Within TPSS, TaSiC2 (space group P63mc) is found to have a calculated band gap of 0.0 eV.
elpasolite K2NaAlF6 (biaxial ε_∥ = -0.75%, (111) plane) was studied in HSE06@PBE, where its calculated band gap equals 9.1 eV.
ordered Sn0.25Ge0.75 (space group P3m1) (+2.4% [0001] uniaxial strain) was studied in HSEsol (remark: doubtful: the step to a band edge, which was taken from another method's bands, may not hold here), where its calculated band gap equals 0.0 eV.
MoCoSi4 (space group R-3m) was studied in vdW-DF-cx, where its calculated band gap equals 0.0 eV.
Experiment gives Cs2AgSbBr6 (double perovskite, Fm-3m) a band gap of 1.64 eV (indirect). Cs2AgSbBr6 (space group P4/mmm) (P4/mmm chemical order, 33% hetero-pairs) was studied in DFT-r2SCAN, where its calculated band gap equals 0.0 eV.
Experiment gives InGaO3 (β-Ga2O3 type, C2/m) a band gap of 3.3 eV (approximate). Within GW (G0W0@PBEsol), InGaO3 (space group R3m) is found to have a calculated band gap of 2.8 eV.
In the lab, unstrained BaTiO3 (perovskite, P4mm) shows a band gap of 3.22 eV. rhombohedral BaTiO3 (space group R3m) (biaxial ε_∥ = -2.4%, (0001) plane) was studied in r2SCANh, where its calculated band gap equals 3.6 eV.
Within DFT-r2SCAN, Fe2Co2N (space group P4/mmm) is found to have a calculated band gap of 0.0 eV.
ordered HfGe0.5Sn0.5 (space group P3m1) (at the lattice parameters of Pb2GeSn) was studied in DFT-PBEsol, where its calculated band gap equals 0.0 eV.
MgZnV2F10 (space group C2) was studied in PBE0, where its calculated band gap equals 4.1 eV.
Al4TeSeS2 (space group P3m1) (uniaxially strained by +1.5% along [1-100], zero transverse strain) was studied in HSE06+D3(BJ), where its calculated band gap equals 1.0 eV.
Cs3LuF3Br3 (space group R3m) (pressure: 1 GPa) was studied in HSE06@PBE, where its calculated band gap equals 5.5 eV.
Within LDA (VWN), LiAlI4 (space group P-4m2) (remark: doubtful: the gap is so narrow that the bands may be crossed or inverted) is found to have a calculated band gap of 0.1 eV.
Within PBEsol+D3(BJ), Ga2Al2AsP3 (space group Fmm2) (+2% [010] uniaxial strain) is found to have a calculated band gap of 1.3 eV.
Within PBE+D3, CdZn2O3 (space group Cm) (+0.75% uniaxial strain along [100]) is found to have a calculated band gap of 0.4 eV.
AgAlAs2P2 (space group C2) was studied in HSE06@PBE, where its calculated band gap equals 1.7 eV.
Within DFT-r2SCAN, Sc2Ge2Se5 (space group P-3m1) is found to have a calculated band gap of 1.0 eV.
BaSrFeH6 (space group F-43m) was studied in DFT-PBE, where its calculated band gap equals 1.1 eV.
As measured, Cd0.2Zn0.8S (alloy, F-43m) has a band gap of 3.25 eV (film, 190 nm, optical absorption). ordered Cd0.2Zn0.8S (space group I-4m2) was studied in DFT-PBEsol, where its calculated band gap equals 1.5 eV.
Within DFT-HSE06, Pb2ZnSeTe2 (space group P3m1) is found to have a calculated band gap of 1.0 eV.
Within DFT-PBEsol, ordered Hf0.25Zr0.75O2 (space group I-42m) (biaxial ε_∥ = +0.75%, (110) plane) is found to have a calculated band gap of 4.1 eV.
Within revPBE, PtWO4 (space group P2/c) is found to have a calculated band gap of 0.0 eV.
Within DFT-PBEsol, a 2D sheet of GeSb2Te4 (ε_biax = +1.5% in plane) is found to have a calculated band gap of 0.2 eV.
When unstrained SiO2 (phase not stated) is measured, the band gap is 9.0 eV (300 K). SiO2 (space group P6_222) (biaxial ε_∥ = +0.5%, (0001) plane) was studied in DFT-PBEsol, where its calculated band gap equals 5.5 eV.
When ZnMnTe2 (alloy, F-43m) is measured, the optical gap is 2.0 eV (UV-vis-NIR absorption edge). ZnMnTe2 (space group Pmmm) was studied in DFT-HSE06, where its calculated band gap equals 0.0 eV.
In experiments on unstrained HfSe2 (P-3m1), the band gap is 1.1 eV. CdI2-type HfSe2 ([11-20]–[0001] shear strain: +0.75%) was studied in r2SCAN+rVV10, where its calculated band gap equals 0.8 eV.
Ge2SbGaTe5 (space group P3m1) (+3% equibiaxial strain in (0001), other strain components zero) was studied in LDA+SOC, where its calculated band gap equals 0.0 eV.
PbSnNb2O6 (space group P4/mmm) (biaxial ε_∥ = +0.8%, (100) plane) was studied in DFT-PBEsol, where its calculated band gap equals 0.0 eV.
In experiments on In0.5Ga0.5N (alloy, wurtzite, P63mc), the band gap is 1.75 eV (film, 295 K, optical absorption). ordered In0.5Ga0.5N (space group Cm) (+1.5% [100] uniaxial strain) was studied in RPBE, where its calculated band gap equals 0.4 eV.
Lu3In2As5 (space group C2/m) was studied in DFT (LDA) (remark: doubtful), where its calculated band gap equals 0.0 eV.
Within PBE0@PBE, Ge3Si5 (space group Cmm2) (+0.8% uniaxial strain along [010]) is found to have a calculated band gap of 1.5 eV.
Within DFT (LDA), ordered HgS0.5Te0.5 (space group P-4m2) is found to have a calculated band gap of 0.0 eV.